NaBaHfNbO₆ in F-43m was studied in SevenNet-0 (machine-learned potential), where its volume per atom equals 13.9 A^3/atom. Ba3ZrTi2O9 in Amm2 was studied in PET-OMat-S+D3(BJ) (machine-learned potential), where its volume per atom equals 13.6 A^3/atom. Within PET-OMat-S (machine-learned potential), TiMnIr in Imma is found to have a volume per atom of 14.5 A^3/atom. Experiment gives unstrained K2TaCl6 (Fm-3m) a volume of 27.72 Å³/atom (293 K, diffraction). K₂TaCl₆ (potassium hexachlorotantalate(IV)) in Fm-3m (biaxially strained by -0.5% in the (110) plane) was studied in PBEsol, where its volume per atom equals 25.5 A^3/atom. Ti₃NbC₂N₂ in R-3m (at a pressure of 6 GPa) was studied in r2SCAN, where its volume per atom equals 9.9 A^3/atom. CoN (cobalt mononitride) in F-43m was studied in r2SCAN, where its volume per atom equals 9.4 A^3/atom. Rh₇Co in I4/mmm was studied in r2SCAN, where its volume per atom equals 13.5 A^3/atom. MgVBr6 in R-3 (+1.5% biaxial strain in the (0001) plane) was studied in MACE-MPA-0 (machine-learned potential), where its volume per atom equals 27.9 A^3/atom. Pd₃Bi in I4/mmm was studied in HSE06, where its volume per atom equals 17.2 A^3/atom. Nb₈Pb in I4/mmm was studied in r²SCAN+SOC, where its volume per atom equals 18.7 A^3/atom. La₂OsRhSi₄ in Amm2 was studied in PBEsol, where its volume per atom equals 18.7 A^3/atom. V3Cr4 in R-3 was studied in r2SCAN, where its volume per atom equals 12.0 A^3/atom. ZrCu4Ga in F-43m was studied in HSE12, where its volume per atom equals 14.0 A^3/atom. CrTiNbN3 in I4mm was studied in PBEsol (remark: not the ground state), where its volume per atom equals 9.5 A^3/atom. Measurements on YAs (Fm-3m) find a volume of 24.21 Å³/atom (diffraction). rock-salt YAs in Fm-3m was studied in MS2, where its volume per atom equals 24.4 A^3/atom. Xe (xenon) in Fm-3m (at a pressure of 4 GPa) was studied in rev-vdW-DF2, where its volume per atom equals 41.4 A^3/atom. Within PBEsol, SnSb₃ in R-3m (-2% axial strain in the [11-20] direction) is found to have a volume per atom of 28.6 A^3/atom. TiCuB in Cmcm was studied in PET-OMat-S (machine-learned potential), where its volume per atom equals 11.0 A^3/atom. Within PBEsol, Mg₂Au₃Ag₄ in C2/m (at a pressure of 10 GPa) is found to have a volume per atom of 15.7 A^3/atom. Within r2SCAN, Sc₅OsPd₄ in P4/mmm is found to have a volume per atom of 17.5 A^3/atom. Within SevenNet-0 (machine-learned potential), Ta₈Nb₂CrMo in I4/mmm is found to have a volume per atom of 17.6 A^3/atom. Within HSE06, Au2InBi in P4/mmm (remark: doubtful: the k-mesh, or the interpolation on it, may be too coarse) is found to have a volume per atom of 24.6 A^3/atom. Within MS1, Pt₂Si₃ in P6₃/mmc is found to have a volume per atom of 15.8 A^3/atom. When SrSnO3 (Pnma) at ambient pressure is measured, the volume is 13.07 Å³/atom (diffraction). tetragonal strontium stannate in I4/mcm (at a pressure of 6 GPa) was studied in rigid-ion Morse (force field), where its volume per atom equals 12.9 A^3/atom. Within SevenNet-0 (machine-learned potential), VMnAl₂ in P4/mmm is found to have a volume per atom of 13.9 A^3/atom. MnFe₃Co₃ in Fmm2 was studied in MACE-MPA-0 (machine-learned potential), where its volume per atom equals 11.5 A^3/atom. Measurements on LiO4Cl (Pnma) find a volume of 12.05 Å³/atom (diffraction). LiO₄Cl in P4₂/nmc was studied in MACE-MPA-0 (machine-learned potential), where its volume per atom equals 15.6 A^3/atom. Within MACE-MPA-0 (machine-learned potential), La₂Pt₃Pd₄ in Fmmm is found to have a volume per atom of 19.5 A^3/atom. Within r2SCAN, RbNaRhF₆ in P312 is found to have a volume per atom of 18.2 A^3/atom. Within r2SCAN, SnCdS₂ in R-3m (at a pressure of 1.5 GPa) is found to have a volume per atom of 22.1 A^3/atom. Cd₃HgSe₄ in Pm-3m was studied in PBEsol, where its volume per atom equals 22.4 A^3/atom. Ir₂Cu₃Al₃ in P3m1 (biaxially strained by +1% in the (0001) plane) was studied in r2SCAN, where its volume per atom equals 14.5 A^3/atom.